Simulation summary

Crystal; Space group; Functional; Remark; Result; observed
MnGeAs2; I-42d; HSE06; in its own antiferromagnetic order; magnetic moment 0.0 μB/atom; -
TiAl3-type TaPd3; -; BEEF-vdW; -; volume 16 Å³/atom; volume = 15.01 Å³/atom (diffraction)
CeMoO4Cl; Pc, no. 7; rev-vdW-DF2; -; calculated band gap 0.0 eV; -
zinc-blende CuI; -; SCAN; -; volume 27 Å³/atom; volume = 27.74 Å³/atom (diffraction)
δ-CsSnI3; -; LDA; -; "lattice constant a 10.127 Å; lattice constant b 4.607 Å; lattice constant c 17.179 Å"; a = 10.35, b = 4.763, c = 17.684 Å (300 K, X-ray diffraction, on the paper's own axes)
ZnWO4; P2/c, no. 13; rVV10; -; calculated least direct gap 2.79 eV; -
chalcopyrite-type ZnSiP2; -; r2SCAN+D4; -; "lattice constant a 5.357 Å; lattice constant c 10.433 Å"; a = 5.4, c = 10.44 Å
Cu3Mg(OH)6Cl2; P-3m1, no. 164; r2SCAN+D4; -; formation energy -1.2 eV/atom; -
Cs3As; P63cm; revTPSS; -; "lattice constant a 10.878 Å; lattice constant c 11.266 Å"; a = 10.783, c = 11.147 Å (293 K, diffraction)
thenardite (Na2SO4); Fddd; B3LYP; of the electrons alone, at long wavelengths; "refractive index 1.46; birefringence 0.0145"; refractive index = 1.48 (at 589 nm, single value), size of the birefringence = 0.015 (thenardite, single crystal, at 589 nm)
ThOTe; P4/nmm, no. 129; GGA-PBEsol; -; "lattice constant a 4.100 Å; lattice constant c 7.503 Å"; a = 4.12, c = 7.56 Å (PbFCl type, X-ray diffraction)
γ′-Fe4N; Pm-3m; r²SCAN; -; spin moment of Fe 3.12 μB; ordered moment = 2.98 μB (E2_1 cubic, for Fe, 1a site)
antigorite m = 17 (Mg48Si34O85(OH)62); -; PBE+D3; it relaxed far from the starting structure; calculated band gap 4.4 eV; -
SmPO4; P21/c, no. 14; B3LYP; -; volume 12 Å³/atom; volume = 11.85 Å³/atom (diffraction)
BaSm2ZnO5; Pnma, no. 62; r2SCAN0; 4f levels left out; calculated band gap 5.7 eV; -
tetragonal SrMoO4; -; PET-OMat, harmonic, on a structure that the potential relaxed and DFT didn't; without LO-TO splitting; highest zone-center phonon 818 cm-1; highest zone-centre phonon = 886 cm⁻¹ (powder, FT-Raman)
MnNb2O6; Pbcn, no. 60; B3LYP; -; volume 12 Å³/atom; volume = 11.73 Å³/atom (diffraction)
KSb5S8; Pc, no. 7; r²SCAN; -; cohesive energy 3.14 eV per atom; -
Li2GeO3; Cmc21, no. 36; revPBE; -; bulk modulus 61 GPa; -
Bi12TiO20; I23; r2SCAN+D4; -; bulk modulus 65 GPa; -
zinc-blende CdTe; -; OFR2; -; "isotropic shear modulus 13.7 GPa; isotropic Young's modulus 37.0 GPa; isotropic Poisson's ratio 0.351; elastic constant C11 52.4 GPa; elastic constant C12 36.0 GPa; elastic constant C13 36.0 GPa"; shear modulus = 13.9 GPa (polycrystal), Young's modulus = 37 GPa (zincblende), Poisson's ratio = 0.4, C11 = 53.5 GPa (300 K), C12 = 37.4 GPa (zinc blende, 298 K)
ZnS2; Pa-3, no. 205; HSE06+D3; -; lattice constant a 5.876 Å; a = 5.954 Å
Ba3Ho2P4S16; Pbcn; r2SCAN+rVV10; -; volume 25 Å³/atom; volume = 24.58 Å³/atom (293 K, diffraction)
cubic perovskite TlMnCl3; -; RPBE; -; volume 28 Å³/atom; -